PET-OMAD-S (machine-learned potential) gives barium calcium copper oxide (BaCaCu$_{2}$O$_{4}$) (#38) a volume of 14.4 Å³/atom.
DFT-r2SCAN gives Pt4B3 (C2/c) a volume of 12.3 Å³/atom.
DFT (LDA) gives barium zirconium tin oxide (Ba$_{6}$ZrSnO$_{2}$) (#123) (+3% [001] uniaxial strain) a volume of 31.3 Å³/atom.
DFT-r2SCAN gives tin silicide (SnSi$_{3}$) (#31) a volume of 23.3 Å³/atom.
PBE+D3(BJ) predicts that WMoSe2Te2 (P3m1) (-2.4% uniaxial strain along [1-100]) has a volume of 21.6 Å³/atom.
PBEsol+D3(BJ) gives Li2S (Fm-3m) a volume of 14.6 Å³/atom. In the lab, it shows a volume of 15.62 Å³/atom (diffraction).
MACE-MPA-0 (machine-learned potential) predicts that intermetallic Cu$_{3}$Sn (#59) (-1.6% (001) biaxial strain) has a volume of 14.3 Å³/atom. As measured, unstrained Cu3Sn (Pmmn) has a volume of 14.05 Å³/atom (diffraction).
SevenNet-0 (machine-learned potential) predicts that K$_{2}$Sr$_{2}$Si$_{2}$O$_{7}$ (#147) has a volume of 17.8 Å³/atom.